ordered CaSn$_{0.5}$Ge$_{0.5}$Te$_2$ (space group P2/m) was studied in DFT (LDA), where its computed band gap equals 1.07 eV.
Ti2RuSi2 (space group C2/m) was studied in DFT-HSE06, where its computed band gap equals 0.00 eV.
Within r2SCAN0, Ga$_2$Al$_2$As$_3$Bi (space group Fmm2) is found to have a computed band gap of 1.90 eV.
Lu$_2$AgAsSe$_2$ (space group I$\bar{4}$m2) (in the AgIn$_2$AsSe$_2$ lattice) was studied in DFT-HSE06, where its computed band gap equals 1.83 eV.
Within HISS, RaS$_2$ (space group C2/c) ((001) plane strained biaxially by -0.8%) is found to have a computed band gap of 3.39 eV.
Bi$_2$Cu$_2$O$_2$SSe (space group P4mm) was studied in DFT-HSE06, where its computed band gap equals 1.31 eV. Experiment gives BiCuOS0.5Se0.5 (alloy, P4/nmm) a band gap of 0.89 eV (infrared diffuse reflectance).
Within vdW-DF3-opt1, ordered In$_{0.6}$Al$_{0.4}$P$_{0.8}$As$_{0.2}$ (space group R3m) is found to have a computed band gap of 0.94 eV.
Within rev-vdW-DF2, InAuNiPd (space group Pmmm) ((001) plane strained biaxially by -2%) is found to have a computed band gap of 0.00 eV.
3R-WS$_2$ (uniaxial strain ε = -1.2% along [1$\bar{1}$00]) was studied in GFN1-xTB (tight binding) (remark: doubtful: it relaxed to a cell whose proportions differ from the given one's by over 8%), where its computed band gap equals 1.82 eV. In experiments on unstrained WS2 (3R, R3m), the optical gap is 2.07 eV.
CrB-type WB (uniaxial strain ε = +0.5% along [001]) was studied in r2SCAN+SOC, where its computed band gap equals 0.00 eV. In the lab, unstrained WB (β, orthorhombic Bf CrB-type, Cmcm) shows a band gap of 0 eV (metallic, no gap).
Within MVS, 4H-SnS$_2$ (P = 3 GPa) is found to have a computed band gap of 1.70 eV. As measured, SnS2 (4-layer polytype, P63mc) at ambient pressure has a band gap of 2.22 eV (optical absorption).
fct PtCo (uniaxial strain ε = +1% along [001]) was studied in DFT-HSE06, where its computed band gap equals 0.00 eV. Experimentally, unstrained PtCo (phase not stated) has a band gap of 0 eV (metallic, no gap).
ordered PbGe$_{0.25}$Sn$_{0.75}$ (space group Cmm2) (uniaxial strain ε = +2.4% along [001]) was studied in DFT-PBEsol, where its computed band gap equals 0.00 eV.
wurtzite AlAs (space group P6$_3$mc) was studied in DFT-HSE06, where its computed band gap equals 2.43 eV. Experimentally, AlAs (F-43m) has a band gap of 2.16 eV (approximate).
Within DFT-HSE06, Nb4AsP3 (space group Pmm2) is found to have a computed band gap of 0.00 eV.
MgPbTi2O6 (space group Pmm2) was studied in DFT-HSE06, where its computed band gap equals 4.16 eV.